formula & space group & case & theory & remark & result & expt. \\
\hline
ordered SrCd$_2$Al$_{0.5}$In$_{0.5}$Si & C2 & - & LDA & doubtful: it includes the strain energy of another functional's geometry & energy of formation -0.29 eV per atom & - \\
cesium gold chloride (CsAuCl$_6$) & R$\bar{3}$ & - & r2SCAN & doubtful & mean electron mass 3.12 electron masses & - \\
ordered Cd$_{0.25}$Zn$_{0.75}$S$_{0.75}$Se$_{0.25}$ & Pmm2 & - & PBEsol+D3(BJ)-ATM & without LO-TO splitting & top optical phonon 325 cm⁻¹ & - \\
MoW2N6 & C222 & at 1 GPa & r2SCAN & - & lattice constant a 5.788 Å; lattice constant b 10.00 Å; lattice constant c 6.370 Å; density 4.933 g/cm³; mean distance to the nearest neighbour 1.835 Å; shortest distance from Mo to its first shell of neighbours 1.832 Å & - \\
manganese cobalt telluride (MnCoTe) & F$\bar{4}$3m & -3% [111] uniaxial strain & HSE06 & - & density of states within about 0.2 eV of the Fermi level 0.316 states/eV per atom; spin polarisation near the Fermi level 93.73 %; largest spin moment on one atom 4.163 μB & - \\
sodium strontium arsenide (NaSrAs) & F$\bar{4}$3m & - & PBEsol+D3 & - & energy of formation -0.87 eV per atom & - \\
calcium cadmium tin phosphide (CaCdSn$_2$P$_4$) & I$\bar{4}$ & - & r2SCAN & - & hole mass (harmonic mean over directions) 0.325 m_e & - \\
intermetallic Ta$_4$Mo & R$\bar{3}$m & +0.75% [11$\bar{2}$0] uniaxial strain & HSE06 & - & density of states within about 0.2 eV of the Fermi level 0.841 states/eV per atom; energy relative to the unstrained cell 0.520 meV/atom; uniaxial stress, positive in tension 1.365 GPa & - \\
Ga$_3$AlBP$_5$ & R3m & -0.75% [11$\bar{2}$0] uniaxial strain & HSE06 & - & mean transverse strain 0.166 % & - \\
MnIn & P4/mmm & - & MACE-MPA-0 (machine-learned potential) & - & volume 17.8 Å³ per atom & - \\
Ag$_2$CaSiSSe$_3$ & Cm & - & HSE06 & doubtful: it includes the strain energy of another functional's geometry & energy of formation -0.83 eV per atom & - \\
ordered Sn$_{0.4}$Ge$_{0.6}$S$_{0.4}$Te$_{0.6}$ & Cm & -0.5% [100] uniaxial strain & DD-r2SCANH & - & theoretical smallest direct gap 0.807 eV & - \\
indium phosphide (InP) & I4/m & - & PBEsol & without LO-TO splitting & top optical phonon 357 cm⁻¹ & InP (zinc blende, F-43m): highest zone-centre phonon = 305 cm⁻¹ (single crystal, 300 K, Raman scattering) \\
ordered Hf$_{0.75}$Zr$_{0.25}$O$_2$ & C2/m & - & r2SCAN & without LO-TO splitting & top optical phonon 795 cm⁻¹ & - \\
mercury gallium selenide (HgGaSe) & P$\bar{6}$m2 & - & r2SCAN & - & volume 28.1 Å³ per atom & - \\
VHfCN & I4$_1$md & - & PBEsol & - & energy of formation -1.05 eV per atom & - \\
Cu5Ge & C2/m & - & PET-OMat-S (machine-learned potential) & - & shear modulus (Hill average) 34.49 GPa; Young's modulus (Hill average) 94.38 GPa; Poisson's ratio (Hill average) 0.368; longitudinal speed of sound in a polycrystal 4.363 km/s; transverse speed of sound in a polycrystal 1.994 km/s; elastic Debye temperature 288.7 K & - \\
Fe$_8$B$_3$C & P422 & - & SevenNet-l3i5 (machine-learned potential) & without LO-TO splitting & top optical phonon 506 cm⁻¹ & - \\
Sn$_2$ZrSiO$_6$ & R3 & - & r2SCAN+rVV10 & without LO-TO splitting & top optical phonon 707 cm⁻¹ & - \\
manganese aluminum oxide (MnAlO$_3$) & R$\bar{3}$ & - & HSE06 & not the ground state & largest spin moment on one atom 3.756 μB & - \\
ZrTa2C2 & Immm & - & PBEsol & without LO-TO splitting & top optical phonon 661 cm⁻¹ & - \\
MgLaNO & Pmc2$_1$ & - & r2SCAN+D3(BJ)-ATM & - & static permittivity 15.5 & - \\
ZnAsInS$_4$ & Imma & - & PBEsol & doubtful & hole mass (harmonic mean over directions) 0.765 m_e & - \\
intermetallic TaNb$_2$Ga & P4/mmm & - & PET-OMAD-S (machine-learned potential) & - & elastic constant C44 68.34 GPa; Poisson's ratio (Hill average) 0.331; longitudinal speed of sound in a polycrystal 4.729 km/s; transverse speed of sound in a polycrystal 2.377 km/s; elastic Debye temperature 309.2 K & - \\